Crystal	Symmetry	Case	measured	Method	Remark	Result
MgAgAs-type TiPtGe	-	Sc substituting for Ge, 1/8 substitution	-	B1WC	-	computed widest gap near the Fermi level 0.750 eV; computed gap between filled and empty levels 0.000 eV; net spin moment of the cell 1 μB; largest spin moment on one atom 0.379 μB
MgCd2ZnSe4	P3m1	-	-	HLE17	-	computed widest gap near the Fermi level 1.872 eV; computed gap between filled and empty levels 1.872 eV
In3Ga2P2Sb3	C2	-	-	GW (G0W0@HSE06)	-	computed widest gap near the Fermi level 0.886 eV; computed gap between filled and empty levels 0.886 eV
gallium(II) sulfide (GaS)	R-3m	Co substituting for Ga, 1/14 substitution	GaS (3-layer polytype, R-3m): band gap = 2.55 eV (film, room-temperature photoluminescence)	rVV10	doubtful	computed widest gap near the Fermi level 0.304 eV
Cs2Rb2OBr2	I4/mmm	F substituting for O, 1/5 substitution	-	HSE06 hybrid DFT	-	computed widest gap near the Fermi level 2.042 eV; computed gap between filled and empty levels 0.000 eV
SrCa2Te3	P-3m1	Se substituting for Te (next to 3 Ca and 3 Sr), 1 in 12	-	DD-r2SCANH	-	computed widest gap near the Fermi level 2.925 eV; computed gap between filled and empty levels 2.925 eV
zinc-blende BP	F-43m	Cl substituting for P, 1 in 27	undoped BP (adamantine, F-43m): band gap = 2.0 eV (300 K)	HSE06 hybrid DFT	-	computed widest gap near the Fermi level 0.937 eV
Cu2ZnSnSe4	I-42m	-	Cu2ZnSnSe4 (I-4): band gap = 1.0 eV	HSE06 hybrid DFT	doubtful	computed widest gap near the Fermi level 0.714 eV